Simulation summary

At the r²SCAN level, ThSiTe (P4/nmm, #129) shows a V/N of 27.1 Å³/atom.
At the r²SCAN level, HgO2 (mercuric peroxide) (Pnnm, #58) shows a V/N of 15.3 Å³/atom. In experiments on HgO2 (Pbca), the volume is 14.62 Å³/atom (diffraction).
At the r2SCAN+rVV10 level, BaRaSb (I4/mmm, #139) shows a V/N of 45.0 Å³/atom.
According to r²SCAN, Bi2Pd2Sr3S (R-3m, #166) has a V/N of 29.0 Å³/atom.
According to r²SCAN, Na5LuW4O16 (P2/m) has a V/N of 14.5 Å³/atom. Experiment gives Na5LuW4O16 (I41/a) a volume of 14.06 Å³/atom (diffraction).
According to r2SCAN+rVV10, SbF3 (Swarts reagent) (C2, #5) has a V/N of 16.6 Å³/atom. Experimentally, SbF3 (Ama2) has a volume of 16.76 Å³/atom (diffraction).
According to HSE06, LiBiNb2O7 (Aem2) has a V/N of 13.8 Å³/atom.
At the r²SCAN level, FeSeS (Pmn21, #31) shows a V/N of 14.9 Å³/atom.
At the r²SCAN level, GaCsO2 (Cm, #8) shows a V/N of 21.6 Å³/atom.
At the r²SCAN level, TiPdCa2O6 (P21/c, #14) shows a V/N of 11.3 Å³/atom.
At the r²SCAN level, BiKO2 (C2/c, #15) shows a V/N of 19.1 Å³/atom. Measurements on BiKO2 (C2/c) find a volume of 18.92 Å³/atom (diffraction).
According to r²SCAN, Ru2LaSi2 (I4/mmm, #139) has a V/N of 17.9 Å³/atom.
At the PBEsol level, InPtMg (F-43m, #216) shows a V/N of 20.8 Å³/atom.
At the r²SCAN level, Y2Ge3 (Immm, #71) shows a V/N of 21.8 Å³/atom.
At the r²SCAN level, SnZnS2 (Pbcn, #60) shows a V/N of 24.9 Å³/atom.
At the r²SCAN level, YThAs2 (R-3m) shows a V/N of 25.9 Å³/atom.
At the r2SCAN+rVV10 level, Rb2(NO2)Br (Cm) shows a V/N of 26.8 Å³/atom.
According to r²SCAN, Cr2AgYO8 (I-4, #82) has a V/N of 12.0 Å³/atom.
At the r²SCAN level, Mo3BaTe3 (P63/m, #176) shows a V/N of 26.5 Å³/atom.
At the r²SCAN level, LuCuO2 (R-3m) shows a V/N of 14.5 Å³/atom.
According to PBEsol, Ca3LiN (R3m, #160) has a V/N of 26.6 Å³/atom.
At the PBEsol level, IrScNaH6 (F-43m, #216) shows a V/N of 8.6 Å³/atom.
At the r²SCAN level, W2CuK3O8 (C2/c, #15) (nonmagnetic calculation) shows a V/N of 17.6 Å³/atom.
At the r²SCAN level, TcMo3 (Cmcm, #63) shows a V/N of 15.3 Å³/atom.
According to r2SCAN+rVV10, CrAgLiO4 (R3, #146) has a V/N of 14.1 Å³/atom.
At the r2SCAN+rVV10 level, CaBrCl (calcium bromide chloride) (Pca21, #29) shows a V/N of 29.6 Å³/atom.
At the r2SCAN+rVV10 level, CdSr2SbP (Cmc21, #36) shows a V/N of 30.0 Å³/atom.
According to r²SCAN, BaP8 (P-1, #2) has a V/N of 23.0 Å³/atom.
According to r2SCAN+D4, AsNTeO7 (P3) has a V/N of 13.5 Å³/atom.
According to r²SCAN, CsPbF3 (R3c) has a V/N of 22.1 Å³/atom. In experiments on CsPbF3 (R3c), the volume is 21.84 Å³/atom (diffraction).
At the PBE level, PtPdPo2 (P-3m1, #164) shows a V/N of 24.1 Å³/atom.
According to r2SCAN+rVV10, AcCaLiN2 (P3m1, #156) has a V/N of 16.8 Å³/atom.